First-principles data

When hcp Mg in P63/mmc is calculated with PBE, the density of states within about 0.2 eV of the Fermi level is 0.422 states/eV per atom, the mean Fermi velocity is 9.441 10⁵ m/s, the Drude plasma energy (mean over directions) is 7.781 eV, the Drude plasma energy (in the basal plane) is 7.528 eV, the Drude plasma energy (along c) is 8.262 eV and the resistivity times mean free path, ρλ (mean over directions) is 9.544 10⁻¹⁶ Ω m². We ran LDA on cubic Mo<sub>6</sub>SnAs in Pm-3 and found that its density of states within about 0.2 eV of the Fermi level is 0.606 states/eV per atom. When TiMoCo6 in P-6m2 (+1.2% biaxial strain in the (0001) plane) is calculated with r2SCAN, the strain normal to the (0001) plane is -0.690 %. We ran PBEsol+D3 on tetragonal B<sub>2</sub>NP in P-4m2 (remark: doubtful: the gap is so narrow that the bands may be inverted) and found that its electron effective mass is 0.21 m_e. We ran PBE+D3(BJ) on trigonal ordered ZrS<sub>0.5</sub>Se<sub>1.5</sub> in P-3m1 (12% unlike-species pairs, P-3m1 ordering) and found that its formation energy is -1.42 eV/atom. We ran MACE-MPA-0 (machine-learned potential) on cubic Nb<sub>6</sub>InPb in Pm-3 and found that its lowest optical phonon at the zone centre (negative if imaginary) is 68.16 cm⁻¹. When monoclinic SnMgO<sub>2</sub> in P2<sub>1</sub>/m is calculated with PBE+D3(BJ), the volume is 15.8 Å³/atom. We ran PW91 on hexagonal MnTe (manganese(II) telluride) in P6<sub>3</sub>/mmc (remark: not the ground state) and found that its density of states within about 0.2 eV of the Fermi level is 0.967 states/eV per atom, its spin polarisation near the Fermi level is -32.89 % and its largest spin moment on one atom is 3.603 μB. Experiment gives MnTe (P63/mmc) an ordered moment of 4.62 μB (for Mn, at 2 K, by neutron diffraction, on a single crystal). When Cu3In2GaO6 in C2/m is calculated with PBE (remark: doubtful: it includes the strain energy of another functional's geometry), the formation energy is -1.16 eV/atom. We ran GFN1-xTB (tight binding) on In5P4As in R3m and found that its volume is 26.9 Å³/atom. We ran PET-OMAD-S (machine-learned potential) on monoclinic Ti<sub>2</sub>MoPtSi<sub>4</sub> in Pm ((001) plane strained biaxially by +3%) and found that its energy relative to the unstrained cell is 18.73 meV/atom and its mean in-plane stress, positive in tension is 5.884 GPa. We ran PBEsol on L10 PdFe and found that its volume is 13.2 Å³/atom.